Calculated properties

Compound	Space group	Case	Method	Result	experimental value
ThRuSe3	Pnma	-	hybrid DFT (HSE06)	theoretical direct band gap 1.49 eV	-
V2MnRu4Sn	P4/mmm	-	DFT (r2SCAN)	bulk modulus K 226 GPa	-
CsAgF4	I4/mcm	-	DFT (r2SCAN)	theoretical density 4.24 g/cc; formation energy ΔEcp relative to the most competing phases 26 meV atom⁻¹; energy of cohesion 3.08 eV per atom	-
Pd3PbBiS2	R-3m	compare: mixture	DFT-PBEsol	PBEsol band gap 0.00 eV	-
Ra2YTaO6	Fm-3m	-	DFT (r2SCAN)	theoretical density 8.73 g/cc; formation energy ΔEcp relative to the most competing phases -91 meV atom⁻¹; energy of cohesion 6.62 eV per atom	-
RbAu2Br5Cl2	C2/c	-	r²SCAN+rVV10	theoretical density 5.17 g/cc; formation energy ΔEcp relative to the most competing phases 40 meV atom⁻¹; energy of cohesion 2.49 eV per atom	-
CdMn2O4	I41/amd	-	DFT-PBE	volume per atom 12.3 Å³/atom	-
Mg2Cr3O8	P63mc	-	r²SCAN+U	volume per atom 10.4 Å³/atom	-
Ti2MnCu	Fm-3m	double counting: fixed, kelvin: 600	PBEsol+DMFT at 600 K with a fixed double counting	magnetic-ion share of the DMFT DOS at the gap edge where that share is smaller (0 if gapless or if a wide band sets the gap) 0.0 %; average long-lived magnetic moment of the Mn atoms from DMFT 0.2 μ_B	-
Cs5NaSe3	Amm2	-	r²SCAN+rVV10	theoretical density 4.39 g/cc; formation energy ΔEcp relative to the most competing phases 23 meV atom⁻¹; energy of cohesion 2.76 eV per atom	-
CaMn2Sb2	P-3m1	-	DFT (r2SCAN)	largest atomic magnetic moment 4.24 μ_B; magnetization 0.00 T; energetic preference for ferromagnetism over the lowest-lying alternative ordering -234.9 meV per magnetic atom	ordered moment 3.4 μB (for Mn, neutron diffraction)
KNi6N2	Fd-3m	-	r²SCAN+rVV10	ΔHf 0.12 eV per atom	-
GdW3(CN)N4	Cm	-	DFT (r2SCAN)	net magnetization 0.69 μB per atom	-
Mn5Co8Ge3	Pm-3m	double counting: fixed, kelvin: 600	PBEsol+DMFT at 600 K with a fixed double counting	magnetic-ion share of the DMFT DOS at the gap edge where that share is smaller (0 if gapless or if a wide band sets the gap) 0.0 %	-
NaMnS2	C2/m	kelvin: 600	PBEsol+DMFT at 600 K	magnetic-ion contribution to the states at the poorer edge of that gap 38 %	-
CaAlF5	C2221	-	DFT (r2SCAN)	ΔHf -4.00 eV per atom	-
La6PtI10	P-1	-	hybrid DFT (HSE06)	theoretical VBM–CBM gap 0.60 eV	-
Ba2CoMnO6	P63mc	-	r²SCAN+U	net magnetization 0.00 μB per atom	-
LiAg2TaO4	C2/c	-	DFT-PBE	theoretical VBM–CBM gap 1.78 eV	-
K3AuCl2	I4/mmm	-	hybrid DFT (HSE06)	theoretical VBM–CBM gap 3.50 eV	-
CsSb2F11	P21/c	-	r²SCAN+rVV10	theoretical direct band gap 5.65 eV	-
rhombohedral LaGaO3	R-3c	-	r²SCAN+rVV10	theoretical density 7.29 g/cc; formation energy ΔEcp relative to the most competing phases -44 meV atom⁻¹; energy of cohesion 6.21 eV per atom	LaGaO3 (perovskite, Pnma): density 7.208 g/cm³ (from unit-cell volume)
Y4Ir7Si6	Im-3m	-	DFT-PBE	ΔHf -1.01 eV per atom	-
LaIr2SnGe	P4/nmm	-	DFT (r2SCAN)	volume per atom 20.1 Å³/atom	-